Simulation summary

- CaNiC2 [Amm2]: GGA-PBEsol incompressibility 121 GPa
- B19 TiPt, biaxial ε∥ = +2%, (001) plane: EAM (force field) (remark: without LO-TO splitting) highest Γ-point phonon frequency 246 cm-1
- rhombohedral SrVF6 [R-3m, #166]: r2SCAN meta-GGA D_calc 4.144 g cm⁻³, mean NN distance 1.941 angstrom, lattice parameter a 7.150 angstrom, lattice constant c 6.858 angstrom, mean Sr-site bond distance (CN = 12) 2.708 angstrom
- hexagonal YHBr2 [P6_3/mmc, #194], biaxial ε∥ = +2.4%, (0001) plane: PET-MAD-S 1.6+D3(BJ) (machine-learned potential) energy difference ΔE with respect to the unstrained lattice 9.806 meV/atom, average in-plane stress (tensile positive) 2.859 GPa
- monoclinic Pb5SnTe6 [C2/m, #12]: r2SCAN meta-GGA (remark: without LO-TO splitting) highest Γ-point phonon frequency 107 cm-1
- rhombohedral BeZn4S4Se [R3m, #160]: DD-RSH-CAM computed band-gap energy 3.6 eV
- trigonal Ni2AlSi2 [P-3m1, #164]: GGA-PBEsol mean atomic volume 13 Å³ per atom
- ZnCdInPN4 [Pc]: r2SCAN meta-GGA D_calc 6.345 g cm⁻³, mean NN distance 1.833 angstrom, lattice parameter a 5.369 angstrom, b-axis lattice constant 5.739 angstrom, lattice constant c 8.369 angstrom, angle between the a and c axes of the conventional cell 129.6 deg
- cubic SnSi7 [P-43m, #215]: LAK computed band-gap energy 0.8 eV
- Zr3O [P6322]: DFT-LDA computed band-gap energy 0.0 eV
- rhombohedral MgHf2C [R-3m, #166]: WC computed band-gap energy 0.0 eV
- ScBiSbInO6 [R3], at 8 GPa: AM05 computed smallest valence-to-conduction band gap at the same k-point 2.779 eV
- tetragonal CdCu2ZnO4 [P-42m, #111]: r2SCAN meta-GGA net spin moment 0.2 μB/atom
- tetragonal MgSc2Pd3 [P4/mmm, #123], +3.6% strain applied along the [110] axis: HSE06 hybrid DFT (remark: without LO-TO splitting) highest Γ-point phonon frequency 285 cm-1
- wurtzite ZnSe [P6_3mc, #186], biaxial ε∥ = -3%, (10-10) plane: r2SCAN+D4 mean atomic volume 22 Å³ per atom; vs experiment: unstrained ZnSe (P63mc): volume = 22.39 Å³/atom (diffraction)
- Nb2AgC [P63/mmc]: GGA-PBEsol average DOS within approximately ±0.2 eV of the Fermi level 0.532 states/eV per atom, Voigt–Reuss–Hill shear modulus 61.20 GPa, Young's modulus (Voigt–Reuss–Hill average) 164.4 GPa, elastic tensor component C11 303.9 GPa, elastic tensor component C12 123.9 GPa, elastic tensor component C13 112.8 GPa